With PBE+D3(BJ), we obtain for Rb2S3 (Cmc21) a calculated smallest valence-to-conduction band gap at the same k-point of 1.449 eV. With GGA-PBEsol, we obtain for GaAgNBr(11-20) surface (R3m) (film 10.0 angstroms in thickness) a mean NN distance of 2.089 Å, a separation of the film's two opposite outermost atomic planes of 11.78 Å and a minimum atomic pair distance r_min of 1.851 Å. With GGA-PBEsol, we obtain for CdZnO2 (P3m1) a lattice parameter along the a axis of 3.371 Å and a length of lattice vector c of 16.86 Å. Calculations on hcp Zn(10-10) surface (P63/mmc) (film 9.2 angstroms in thickness) with GGA-PBE yield an average DOS within approximately ±0.4 eV of the Fermi level of 0.275 states/eV per atom. Calculations on ordered Hf0.5Ti0.5N(010) surface (Pmmn) (film 6.6 angstroms in thickness) with rev-vdW-DF2 yield a work function of 2.81 eV. Calculations on L10 AuAg with r²SCAN yield an average DOS within approximately ±0.4 eV of the Fermi level of 0.265 states/eV per atom, an isotropically averaged Drude plasma energy of 8.731 eV, an ω_p (basal plane) of 8.952 eV, an unscreened plasma frequency along c of 8.271 eV, a ρ_0λ averaged over transport directions of 9.124 10⁻¹⁶ Ω m² and a bulk resistivity × MFP, basal plane of 8.587 10⁻¹⁶ Ω m². Measurements on Au0.5Ag0.5 (alloy, Fm-3m) find a plasma energy of 9.02 eV (film, Drude term of a Drude plus two-critical-point model). Calculations on a neutral Ta-on-Mo antisite (site 1 of 2) in TaWMo2S8 (P3m1) (36-atom cell, from the pure elements) with optB88-vdW (remark: doubtful: it includes the strain energy of another functional's geometry) yield a formation enthalpy of -0.63 eV. Calculations on Pd(Co) in CoRh (P-6m2) (dopant: Pd, 12.5%) with GGA-PBEsol yield an average DOS within approximately ±0.4 eV of the Fermi level of 1.246 states/eV per atom, a near-E_F spin polarization of -17.11 %, a total spin magnetic moment of the cell of 18.71 μB and a maximum atom-resolved spin moment of 1.973 μB. Calculations on Sb(W) (next to 6 Se) in a sheet of ordered WSe1.75S0.25 (dopant: Sb, 8.33%) with GGA-PBEsol yield a calculated occupied-unoccupied gap of 0.000 eV. Calculations on LiGaO2 (I41/amd) with SevenNet-l3i5 (machine-learned potential) yield a formation energy of -1.93 eV per atom. Calculations on Sn2InPt3Lu3 (Amm2) with PET-OMAD-S (machine-learned potential) yield a B_0 of 114 GPa. With GGA-PBE, we obtain for 3C-SiC(110) surface (20.1 Å film with H-terminated surfaces) a distance between the slab's top and bottom atomic planes, not counting H of 18.59 Å and a smallest separation between two non-hydrogen atoms of 1.879 Å. Calculations on WTaO4(010) surface (Cmmm) (film 10.6 angstroms in thickness) with r²SCAN (remark: doubtful) yield an average DOS within approximately ±0.2 eV of the Fermi level of 0.402 states/eV per atom. With GGA-PBEsol, we obtain for a two-dimensional crystal of PtSnSe2S2 an ionization potential (IP) of 5.94 eV. With PBE+D3, we obtain for Al2S3 (R-3c) a volume of 17.5 Å3/atom. Calculations on a sheet of SiP2 (Pbam) (2 layers) with PBE+D3(BJ) yield a cleaving energy of 0.46 J m⁻².